First-principles data

At the DFT (r2SCAN) level, intermetallic MoRu$_5$Al$_4$ [No. 123] shows a DOS near E$_F$ (about ±0.2 eV) of 0.721 states/eV per atom.
As measured, Ti3Cu4 (I4/mmm) has a = 3.12 Å (Ti3Cu4 type). At the DFT (r2SCAN) level, intermetallic Ti$_3$Cu$_4$ [No. 139] shows a lattice parameter a of 3.114 Å, a c of 19.78 Å, a calculated density of 6.887 g cm⁻³, an avg. NN distance r$_{NN}$ of 2.574 Å, a shortest center-to-vertex distance in the Ti coordination polyhedron of 2.607 Å and a first-shell Ti bond distance (max.) of 3.140 Å.
When MoB (I41/amd) is measured, the volume is 10.23 Å³/atom (diffraction). According to MACE-MPA-0 (machine-learned potential), beta-MoB [No. 63] has a mean atomic volume of 10 Å³/atom.
According to PET-OMat-S (machine-learned potential), GdTeSe$_2$O [No. 129] (+1.2% shear strain between [100] and [001]) (remark: without LO-TO splitting) has an ω$_{max}$(Γ) of 435 1/cm.